Calculated properties

When CoAl (cobalt monoaluminide) (No. 198) is calculated with DFT (PBEsol), the mass density is 6.078 g/cm^3, the average nearest-neighbor distance is 2.359 Å, the length of lattice vector a is 4.545 Å and the ⟨d_NN⟩ (Co site, 7-fold coordination) is 2.436 Å. When CoAl (Pm-3m) is measured, the density is 6.04 g/cm³ (given as specific gravity). We ran PET-OMAD-S (machine-learned potential) on HfNbC2 (No. 129) (superlattice period 2 + 2) and found that its Hill shear modulus is 161.6 GPa, its Young's modulus (Voigt–Reuss–Hill average) is 399.6 GPa, its Poisson's ratio from the Hill-averaged bulk and shear moduli is 0.236, its polycrystalline P-wave velocity is 6.652 km/s, its v_t (polycrystal) is 3.909 km/s and its Debye characteristic temperature from elastic data is 570.0 K. When YCdPb (No. 216) is calculated with PET-OMAD-S (machine-learned potential), the C11 is 39.35 GPa, the C12 is 45.03 GPa and the C44 is -0.10 GPa. When WRuSi (No. 216) is calculated with DFT (PBEsol), the mass density is 10.82 g/cm^3, the average nearest-neighbor distance is 2.499 Å, the length of lattice vector a is 5.770 Å and the ⟨d_NN⟩ (W site, 4-fold coordination) is 2.499 Å. We ran CHGNet 0.3.0 (machine-learned potential) on B2 AuZn (under biaxial strain of +1.6% in the (001) plane, other dimensions fixed) and found that its strain energy per atom is 4.960 meV atom⁻¹ and its direction-averaged in-plane stress σ_ip (positive for tension) is 2.929 GPa. When gamma''-NbNi3 (I4/mmm) is calculated with DFT (PBEsol), the length of lattice vector a is 3.589 Å, the c lattice constant is 7.386 Å, the mass density is 9.391 g/cm^3 and the average nearest-neighbor distance is 2.538 Å. Measurements on it find a = 3.62, c = 7.41 Å (D022). We ran DFT (PBEsol) on BaPd2P2 (No. 139) and found that its density of states N(E) averaged over approximately E_F ± 0.2 eV is 0.399 states/eV per atom, its Hill shear modulus is 51.51 GPa, its Young's modulus (Voigt–Reuss–Hill average) is 133.5 GPa, its C11 is 165.8 GPa, its C12 is 80.01 GPa and its C13 is 79.87 GPa. We ran DFT (PBEsol) on IrSe2 (iridium(IV) selenide) (No. 136) and found that its density of states N(E) averaged over approximately E_F ± 0.2 eV is 1.093 states/eV per atom. When fluorite-type lanthanum dihydride (-1.5% equibiaxial strain in (001)) is calculated with PET-MAD-S 1.6 (machine-learned potential), the strain energy per atom is 2.036 meV atom⁻¹ and the direction-averaged in-plane stress σ_ip (positive for tension) is -1.390 GPa. We ran DFT (PBE) on hcp lutecium (+3% equibiaxial strain in (0001)) (remark: without LO-TO splitting) and found that its highest optical phonon frequency at Γ is 124 cm⁻¹. When zinc-blende CdTe (F-43m) (-3% uniaxial strain along [111]) is calculated with Stillinger-Weber (force field), the mean atomic volume is 33.9 Å³/atom. Experimentally, unstrained CdTe (F-43m) has a volume of 34.01 Å³/atom (diffraction). When rock-salt NaCl is calculated with WC, the reciprocal of the direction-averaged inverse hole effective mass is 1.290 m0. When CaRh2Si2 (No. 139) is calculated with DFT-LDA, the density of states N(E) averaged over approximately E_F ± 0.2 eV is 0.309 states/eV per atom. We ran PET-OMAD-S (machine-learned potential) on YRu2Ge2 (No. 139) (remark: without LO-TO splitting) and found that its highest optical phonon frequency at Γ is 293 cm⁻¹. When antifluorite disodium selenide (No. 225) (at a pressure of 3 GPa) is calculated with TASK, the conduction-band effective mass is 0.33 m0. When CaZn2As2 (No. 164) (in the unit cell of CaZn2P2) is calculated with revPBE, the reciprocal of the direction-averaged inverse hole effective mass is 0.170 m0. We ran PET-OMAD-S (machine-learned potential) on InAl2N2Sb (No. 119) and found that its Hill shear modulus is 30.74 GPa, its Young's modulus (Voigt–Reuss–Hill average) is 83.99 GPa, its C11 is 133.3 GPa, its C12 is 81.39 GPa, its C13 is 93.36 GPa and its C33 is 140.6 GPa. We ran PET-MAD-S 1.6 (machine-learned potential) on antifluorite Li2S (Fm-3m) (+3% biaxial strain in the (110) plane) (remark: without LO-TO splitting) and found that its highest optical phonon frequency at Γ is 364 cm⁻¹. Measurements on unstrained Li2S (Fm-3m) find a highest zone-centre phonon of 373 cm⁻¹ (powder, Raman spectroscopy). We ran DFT (PBE) on GaAl2SbAs2 (No. 119) and found that its mean atomic volume is 25.9 Å³/atom. When β-cristobalite silicon(IV) oxide (No. 122) (-1.5% equibiaxial strain in (001)) is calculated with DFT (PBEsol), the v_t (polycrystal) is 3.605 km/s and the Debye characteristic temperature from elastic data is 477.0 K. In the lab, unstrained SiO2 (amorphous) shows a transverse speed of sound of 3.8 km/s (298 K) and a Debye temperature of 495 K (from elastic constants, from low-temperature elastic constants). When TiGeSi (No. 43) is calculated with r2SCAN meta-GGA, the length of lattice vector a is 4.910 Å, the lattice parameter b is 8.638 Å, the c lattice constant is 8.421 Å, the mass density is 5.527 g/cm^3 and the average nearest-neighbor distance is 2.577 Å. We ran PET-OMAD-S (machine-learned potential) on NbVB (No. 156) (remark: doubtful: the cell is unstable against strain in DFT) and found that its bulk modulus B is 175 GPa. We ran DFT (PBEsol) on cubic strontium difluoride (No. 225) (under biaxial strain of +1.5% in the (110) plane, other dimensions fixed) (remark: doubtful) and found that its reciprocal of the direction-averaged inverse hole effective mass is 2.168 m0. When TiSiC2 (No. 160) (in the unit cell of GeSiC2) is calculated with DFT (PBE), the density of states N(E) averaged over approximately E_F ± 0.2 eV is 0.243 states/eV per atom and the avg. Fermi velocity v_F is 2.011 10⁵ m/s.